r2SCAN predicts that Ca3SSe2 (P-3m1) (at 0.5 GPa) (remark: without LO-TO splitting) has a highest Γ-point phonon frequency of 293 cm-1.

r2SCAN gives MgCu2GeTe4 (I-42m) (at 2 GPa) a unit-cell parameter a of 6.096 Å, a unit cell dimension c of 11.80 Å, a crystallographic density Dx of 5.559 g/cc, an avg. NN distance rNN of 2.579 Å, a minimum first-shell distance around Ge of 2.610 Å and a maximum distance from Ge to its first-shell neighbors of 2.610 Å.

HSE06 gives ZrNbCSi (P-3m1) a calculated energy gap of 0.00 eV.

PBEsol gives Ba2Sr2ZnCd (Amm2, no. 38) a polycrystalline longitudinal sound velocity of 2.746 km/s, a shear sound speed (polycrystalline) of 1.632 km/s and a Debye temperature from elastic constants of 158.1 K.

MACE-MPA-0 (machine-learned potential) gives Ag2CdGeSeTe3 (Cm, no. 8) (+2% strain along [100], no Poisson relaxation) an E_strain of 2.061 meV atom⁻¹ and a uniaxial stress (tension positive) of 1.025 GPa.

PBEsol predicts that In5NP3As (R3m) has a lowest q = 0 optical phonon frequency ν_opt (minus sign if imaginary) of 32.55 cm-1.

HSE06+D3 predicts that C2HgN2S2 (C2/m, no. 12) (P = 1 GPa) has a maximum distance from Hg to its first-shell neighbors of 2.708 Å and a (V − V0)/V0 of -7.275 %.

PBEsol gives PtNi2Ge4 (R-3m, no. 166) a N(E) within ~0.2 eV of EF of 0.341 states/eV per atom, a shear modulus (VRH average) of 53.72 GPa, an aggregate Young's modulus Y (VRH) of 143.0 GPa, an elastic stiffness coefficient c11 of 198.8 GPa, an elastic stiffness coefficient c12 of 126.4 GPa and an elastic stiffness coefficient c13 of 84.88 GPa.

PBEsol+D3(BJ) predicts that CaMgAsO4F (C2/c) (remark: doubtful: it includes the strain energy of another functional's geometry) has a formation energy of -2.61 eV per atom.

r2SCAN gives Sc2AsS (R-3m) a room-temperature resistivity of 18.5 μΩ·cm.

PBEsol gives BaSr2MgTe4 (Cmmm, no. 65) an average electron effective mass of 0.36 m₀.

When Sr3SiO (Pnma) is measured, the band gap is 0.84 eV (powder, diffuse reflectance). revPBE0 predicts that Sr3SiO (Imma) has a calculated energy gap of 1.31 eV.